* GeSi9 (R3m, rhombohedral): WC theoretical widest gap near the Fermi level 0.433 eV, theoretical gap between filled and empty levels 0.433 eV
* double perovskite strontium nickel molybdate (I4/m, tetragonal): PBE0 theoretical widest gap near the Fermi level 3.800 eV, theoretical gap between filled and empty levels 3.800 eV, largest spin moment on one atom 1.724 μB; vs observed: ordered moment = 1.88 μB (for Ni, 20 K, neutron powder diffraction); Sr2NiMoO6 (I4/m): band gap = 2.1 eV (nanostructure, optical absorption)
* Ga5AlN6 (Cm, monoclinic), Va_Ga^{×} (site 4 of 5), supercell size: 36 atoms: r2SCAN theoretical widest gap near the Fermi level 1.369 eV, theoretical gap between filled and empty levels 0.263 eV
* NaLiC2 (C2, monoclinic), H_i^{×}, supercell size: 24 atoms: r2SCAN theoretical widest gap near the Fermi level 1.957 eV, theoretical gap between filled and empty levels 1.957 eV
* AlSb (F-43m): r2SCAN theoretical widest gap near the Fermi level 1.454 eV, theoretical gap between filled and empty levels 1.454 eV; vs observed: band gap = 1.6 eV (sphalerite, 298 K)
* CdTe (cadmium telluride) (P3m1, trigonal): HSE06@PBE theoretical widest gap near the Fermi level 1.354 eV, theoretical gap between filled and empty levels 1.354 eV; vs observed: CdTe (F-43m): band gap = 1.49 eV (300 K)
* ScInN2 (Pmm2, orthorhombic): HSE06 theoretical widest gap near the Fermi level 2.446 eV, theoretical gap between filled and empty levels 2.446 eV
* cubic STO (Pm-3m, cubic), Bi_Ti, 1 out of 8: mBJ (remark: doubtful) theoretical widest gap near the Fermi level 0.953 eV; vs observed: undoped SrTiO3 (Pm-3m): band gap = 3.2 eV (298 K)
* mullite-type Bi2Al4O9: r2SCAN theoretical widest gap near the Fermi level 3.255 eV, theoretical gap between filled and empty levels 3.255 eV
* wurtzite aluminum arsenide (P63mc, hexagonal): mBJ theoretical widest gap near the Fermi level 2.365 eV, theoretical gap between filled and empty levels 2.365 eV; vs observed: AlAs (F-43m): band gap = 2.16 eV (approximate)
* Ca3AsSb (Pmm2, orthorhombic), La_Ca (6-fold site), with 5.56% lanthanum and -1% equibiaxial strain parallel to (001) in the ordered crystal's frame: HSE06 theoretical widest gap near the Fermi level 0.844 eV, theoretical gap between filled and empty levels 0.178 eV, net spin moment of the cell 1 μB, largest spin moment on one atom 0.052 μB
* Zn2Mn3O8 (P63mc): HSE03 theoretical widest gap near the Fermi level 2.425 eV, theoretical gap between filled and empty levels 2.425 eV, largest spin moment on one atom 2.969 μB